Simulation summary

At the PBEsol level, Pb<sub>7</sub>Sn<sub>2</sub> (No. 162) shows a V/N of 29.3 A^3/atom. At the MACE-MPA-0 (machine-learned potential) level, RuW<sub>3</sub>Ni<sub>2</sub>Ag<sub>2</sub>Al<sub>8</sub> (No. 69) shows a V/N of 14.5 A^3/atom. According to HSE06, Co<sub>3</sub>Ni<sub>2</sub>Si<sub>5</sub> (No. 123) has a V/N of 10.7 A^3/atom. According to r2SCAN, MgZn5S6 (C222) (-1% uniaxial strain along [001]) has a V/N of 20.0 A^3/atom. According to PBEsol, Cd<sub>2</sub>Hg<sub>2</sub>SSe<sub>3</sub> (No. 156) has a V/N of 27.8 A^3/atom. At the MACE-MPA-0 (machine-learned potential) level, MoWPt<sub>6</sub>Ge<sub>8</sub> (No. 146) shows a V/N of 15.8 A^3/atom. According to PET-OMat-S (machine-learned potential), Cd5Zn3S7Te (Cm) has a V/N of 24.9 A^3/atom. According to HSE06+D3(BJ), VBr<sub>3</sub> (No. 12) (spin-polarized, FM) has a V/N of 26.2 A^3/atom. According to vdW-DF2, ZrSnS4 (P-4m2) (-3% uniaxial strain along [001]) has a V/N of 25.5 A^3/atom. According to HSE03, Au<sub>7</sub>Co (No. 225) (remark: not the ground state) has a V/N of 17.2 A^3/atom. According to rVV10, Ti<sub>2</sub>ZrSe<sub>2</sub>Te<sub>4</sub> (No. 156) (+0.8% equibiaxial strain in (0001)) has a V/N of 28.4 A^3/atom. According to PBEsol, UV<sub>2</sub> (No. 227) (+1.5% [001] uniaxial strain) has a V/N of 15.6 A^3/atom. According to PBEsol, Ag2PbVO4 (P-6m2) has a V/N of 15.5 A^3/atom. According to PET-OMat-S (machine-learned potential), FePd<sub>4</sub>Ni<sub>4</sub> (No. 139) (-1.5% equibiaxial strain in (110)) has a V/N of 12.9 A^3/atom. According to r2SCAN, Cs<sub>2</sub>ZnS<sub>2</sub> (No. 72) has a V/N of 32.4 A^3/atom. At the r2SCAN level, BaPbAu<sub>2</sub>As<sub>2</sub> (No. 164) shows a V/N of 25.5 A^3/atom. According to r²SCAN+rVV10, ScTiRu (No. 189) has a V/N of 17.6 A^3/atom. At the HSE06 level, Ca<sub>4</sub>Zr<sub>3</sub>O<sub>10</sub> (No. 139) shows a V/N of 14.0 A^3/atom. According to r2SCAN, CuPdAu7 (P-31m) has a V/N of 16.7 A^3/atom. According to PET-OMat-S (machine-learned potential), RbNaLiNiO<sub>2</sub> (No. 119) has a V/N of 16.0 A^3/atom. According to PBEsol, NbSi<sub>5</sub>C<sub>6</sub> (No. 115) has a V/N of 11.0 A^3/atom. At the BLYP level, Pd<sub>2</sub>BiTe (No. 187) shows a V/N of 24.6 A^3/atom. According to r2SCAN, FeAgO<sub>4</sub> (No. 82) (-0.8% equibiaxial strain in (100)) has a V/N of 13.8 A^3/atom. According to HSE06, Ruddlesden–Popper Sr<sub>3</sub>Ti<sub>2</sub>O<sub>7</sub> (No. 139) has a V/N of 12.8 A^3/atom. When it is measured, the volume is 12.92 Å³/atom (diffraction). According to r2SCAN, SrMg<sub>6</sub>Al<sub>2</sub> (No. 123) (+1.5% equibiaxial strain in (001)) has a V/N of 24.4 A^3/atom. According to rev-vdW-DF2, Cu<sub>2</sub>V<sub>2</sub>Se<sub>3</sub>S<sub>3</sub> (No. 6) has a V/N of 17.9 A^3/atom. According to HSE06, MoPt<sub>3</sub> (No. 47) has a V/N of 15.0 A^3/atom. At the HSE06 level, Mg<sub>4</sub>SnTe<sub>4</sub>Se (No. 8) shows a V/N of 33.9 A^3/atom. At the PET-OMat-S (machine-learned potential) level, Sc<sub>4</sub>As<sub>3</sub>P (No. 221) shows a V/N of 20.2 A^3/atom. According to rev-vdW-DF2, CdSn<sub>2</sub>Zn<sub>3</sub>O<sub>6</sub> (No. 99) has a V/N of 15.4 A^3/atom. According to EAM (force field), Ti<sub>4</sub>W<sub>5</sub> (No. 139) has a V/N of 16.6 A^3/atom. At the PBEsol level, Ti<sub>5</sub>Co<sub>2</sub> (No. 15) shows a V/N of 14.8 A^3/atom.